DFT results

Zn3SiSe (P3m1), sheet, 1 layer by r2SCAN+D3(BJ) → density of electronic states g(E) within roughly 0.2 eV on either side of the Fermi level 0.163 states/eV per atom
SrZrO3 (Pnma), (001) surface, 11.5 Å film by GGA-PBEsol → conduction band minimum below the vacuum level 2.07 eV
CsLaS2 (R-3m), Cl_S, 1 in 14 by GGA-PBE → substitution energy 0.29 eV
orthorhombic PtSi (Pnma) by GGA-PBE → V/N 15.4 Å^3/atom; vs lab value: volume 14.95 Å³/atom (diffraction)
In6Se3Te2S (Cm), sheet, 2 layers by HSE06@PBE (remark: doubtful) → conduction band minimum below the vacuum level 4.07 eV
Ge4S2SeTe (Cm) by GGA-PBE (remark: doubtful: the gap is so narrow that the bands may be inverted) → electron effective mass 0.11 m_e
Ga6P3Sb2As (C2), (100) surface, 12.3 Å film by r2SCAN meta-GGA → ionization potential 5.10 eV
GeSi5(100) (Imm2), 7.8 Å film, hydrogen-capped by LAK → theoretical band-gap energy 1.78 eV